formula & space group & case & functional & remark & magnetic moment [μB per atom] & expt. \\
\hline
Fe6GaGe & #187 & -3% biaxial strain in the (0001) plane, other dimensions held & WC & - & 1.53 & - \\
YFeO3 & Imma & - & GGA-PBEsol & - & 0.56 & - \\
Ti2VSSe5 & P3m1 & - & OFR2 & - & 0.12 & - \\
HgCoC4N4Se4 & #82 & -1.6% biaxial strain in the (001) plane & HISS & - & 0.21 & - \\
PdNi3 & C2/m & spins ferromagnetic & PBEsol+SOC & - & 0.56 & Ni0.75Pd0.25 (alloy, Fm-3m): saturation moment per atom 0.59 μB \\
LuFeSi & #63 & - & GGA-PBEsol & - & 0.26 & - \\
PbRuO3 & Pnma & - & GGA-PBEsol & - & 0.19 & - \\
AcFeO6Cl & #149 & - & HSE & - & 0.22 & - \\
Co4Ga3Ge & #166 & - & MVS & - & 0.27 & - \\
Cr2TiW2N5 & #156 & +1% biaxial strain in the (0001) plane & HSE & - & 0.35 & - \\
RhNi3Cu4 & #139 & at 15 GPa & r²SCAN & - & 0.23 & - \\
MoMnGaC & #164 & - & rMGGAC & - & 0.64 & - \\
α-titanium trichloride & - & - & r²SCAN+rVV10 & - & 0.25 & - \\
ZrFeCo4 & #216 & -2.4% biaxial strain in the (001) plane & HSE & - & 1.52 & - \\
TaMnSe5 & P21/m & +0.75% uniaxial strain along [010] & HSE12s & not the ground state & 0.55 & - \\
IrRhCoCu & #156 & spins tetrahedral & GGA-PBEsol & - & 0.00 & - \\
YFeB & #129 & - & DFT-LDA & - & 0.00 & - \\
H4MnAs3NS6 & R3 & - & BLYP & - & 0.33 & - \\
inverse Heusler Mn2FeGa & #216 & - & GGA-PBEsol & doubtful & 0.27 & Mn2FeGa (tetragonal Heusler (D0_22-type), I4/mmm): saturation moment per atom 0.1775 μB (5 K, magnetometry) \\
Ni7Si & #225 & - & r²SCAN & - & 0.45 & - \\
Cs2VBr4I2 & #139 & - & PBEsol+SOC & doubtful: the cells may be in different spin or electronic states, so their differences needn't come from the stated change & 0.11 & - \\
CoNi2Ga & #123 & - & r²SCAN & - & 0.55 & - \\
FeAg7 & #139 & - & r²SCAN & - & 0.00 & - \\
Cr2NiSn3 & #65 & - & r²SCAN & - & 1.03 & - \\